Simulation summary

r²SCAN+D4 gives ZrNF (Pnma) an atomic volume of 12 A^3/atom. As measured, Nb2CS2 (R-3m) has a volume of 15.76 Å³/atom (diffraction). r²SCAN+rVV10 predicts that Nb2CS2 (R-3m) has an atomic volume of 16 A^3/atom. DFT-r2SCAN gives KNaBi2O6 (R3) an atomic volume of 14 A^3/atom. When YbTe (Fm-3m) is measured, the volume is 32.31 Å³/atom (diffraction). r²SCAN+rVV10 gives NaCl-type YbTe (no spin) an atomic volume of 30 A^3/atom. r²SCAN+rVV10 gives Tl2BiCu3Se4 (P21/m) an atomic volume of 23 A^3/atom. DFT-PBEsol gives La3Ir2In2Si2 (P-4m2) an atomic volume of 23 A^3/atom. r²SCAN+rVV10 gives BaNiTeO6 (P312) (no spin) an atomic volume of 14 A^3/atom. DFT-PBEsol predicts that ThRhSbP (P4/nmm) has an atomic volume of 21 A^3/atom. DFT-r2SCAN gives sulvanite-type Cu3TaTe4 an atomic volume of 26 A^3/atom. r²SCAN+rVV10 gives Na2ZrCl6 (R-3) an atomic volume of 25 A^3/atom. DFT-r2SCAN predicts that AcPt2Ga3 (Cmcm) has an atomic volume of 19 A^3/atom. HSE06+D3 gives HgSeSO7 (P21/c) an atomic volume of 14 A^3/atom. DFT-r2SCAN predicts that TlMgF3 fluoroperovskite has an atomic volume of 14 A^3/atom. As measured, SrGa2O4 (P21/c) has a volume of 14.42 Å³/atom (diffraction). DFT-r2SCAN predicts that SrGa2O4 (P6322) has an atomic volume of 15 A^3/atom. DFT-r2SCAN gives ZnAlF5 (Cmcm) an atomic volume of 11 A^3/atom. As measured, GeS (Pnma) has a volume of 20.54 Å³/atom (diffraction). rev-vdW-DF2 predicts that GeS (Pca21) has an atomic volume of 21 A^3/atom. DFT-r2SCAN predicts that PrPt4B (P6/mmm) has an atomic volume of 17 A^3/atom. DFT-r2SCAN gives PdAl3 (Cmcm) an atomic volume of 17 A^3/atom. DFT-r2SCAN gives NdTb2Ni2 (C2/m) an atomic volume of 23 A^3/atom. DFT-r2SCAN gives BeCo2O4 (P63mc) an atomic volume of 8 A^3/atom. DFT-r2SCAN predicts that RhPtSb (Pnma) has an atomic volume of 17 A^3/atom. When Nb3B3C (Cmcm) is measured, the volume is 10.47 Å³/atom (diffraction). DFT-r2SCAN gives Nb3B3C (Cmcm) an atomic volume of 10 A^3/atom. DFT-r2SCAN predicts that Sr2BiCuO6 (C2/m) has an atomic volume of 13 A^3/atom. DFT-r2SCAN predicts that Ca3H2S2 (R-3m) has an atomic volume of 19 A^3/atom.